Formula & Symmetry & System & experiment & Functional & Remark & Result \\
\hline
Ga3MgY4 & P4/mmm & neutral vacancy on the magnesium sublattice, supercell of 32 atoms & - & DFT-r2SCAN & - & mean outward relaxation of the nearest neighbours around the defect -0.118 Å; largest displacement of a host atom 0.118 Å \\
phi-Al10Mn3 & - & - & - & rVV10 & doubtful: it includes the strain energy of another functional's geometry & formation energy from the elements -0.24 eV/atom \\
CrSeI & Pmmn & sheet, 2 layers & - & PBEsol+DMFT & - & long-time d-shell moment in the paramagnet (maximum over sites) 3.276 μB; maximum equal-time d-shell moment 3.473 μB \\
CClLa2N3 & Cmmm & sulfur-on-chlorine substitution, substituted fraction x = 1/4 & - & DFT-r2SCAN & - & lattice constant a 9.529 Å; lattice parameter b 13.46 Å; length of lattice vector c 3.952 Å; average nearest-neighbor distance at the 22-coordinate dopant site 3.607 Å; per-atom volume change ΔV/V0 -0.796 % \\
Fe5PtPdNi3 & Amm2 & - & - & PET-OMat-S (machine-learned potential) & without LO-TO splitting & top zone-centre optical mode 261 cm^-1 \\
Cu4Pt7 & P-1 & neutral copper antisite on the platinum site (site 2 of 4), supercell of 33 atoms & - & BEEF-vdW & - & density of states N(E) averaged over approximately EF ± 0.4 eV 0.851 states/eV per atom \\
Cd2SeTe3Zn2 & P3m1 & antimony-on-tellurium substitution (site 2 of 3), substituted fraction x = 1/12 & - & DFT-PBEsol & doubtful: the moment doesn't fit the electron count, so bands are partly filled on this k-mesh & total magnetic moment per cell 0.556 μB; maximum local spin moment 0.117 μB \\
FeGe2 & I4/mcm & - & ordered moment 1.2 μB (for Fe) & DFT (LDA) & - & density of states N(E) averaged over approximately EF ± 0.4 eV 0.618 states/eV per atom; spin polarization near the Fermi level -35.24 %; maximum local spin moment 1.037 μB \\
Pd2Te3 & R-3m & neutral palladium self-interstitial, Pd-rich case, periodic cell with 35 atoms & - & mBEEF & doubtful: it includes the strain energy of another functional's geometry & formation energy -0.83 eV \\
Ge3S2Se & P21/m & tellurium-on-sulfur substitution (site 2 of 2), substituted fraction x = 1/8 & - & MS0 & doubtful: it includes the strain energy of another functional's geometry & energy of substitution 0.58 eV \\
Cs2TlMnCl6 & Fm-3m & (110) surface, 7.5 Å film & - & HSE12s & - & calculated Eg 1.50 eV \\
AuCuS3Se & P21/m & gallium-on-selenium substitution, x_Ga = 12.5% & - & DFT-HSE06 & - & calculated largest energy gap near the Fermi level 0.376 eV; calculated E_LUMO − E_HOMO 0.376 eV; maximum local spin moment 0.150 μB \\
CsNO3Os & Pnma & fluorine-on-oxygen substitution (3-fold site), substituted fraction x = 1/12 & - & GAM & - & calculated largest energy gap near the Fermi level 1.545 eV; calculated E_LUMO − E_HOMO 0.985 eV \\
MoS8Ta2W & Pmm2 & - & - & HSEsol & doubtful: it includes the strain energy of another functional's geometry & formation energy referenced to the Pmma phases of TaMoS4 and TaWS4 -0.118 meV atom⁻¹ \\
PtAg3 & I4/mmm & - & - & DFT-PBEsol & - & density of states N(E) averaged over approximately EF ± 0.2 eV 0.300 states/eV per atom; average Fermi velocity 8.963 10⁵ m/s; VRH shear modulus G 43.57 GPa; Young's modulus E in the Hill approximation 119.4 GPa; second-order elastic constant C11 188.7 GPa; second-order elastic constant C12 130.2 GPa \\
CN4VW4 & P3m1 & neutral nitrogen antisite on the carbon site, supercell of 40 atoms & - & DFT-r2SCAN & doubtful: the cells may differ in a second way, such as a distortion that only some of them made, so their differences needn't come from the stated change & density of states N(E) averaged over approximately EF ± 0.4 eV 0.384 states/eV per atom \\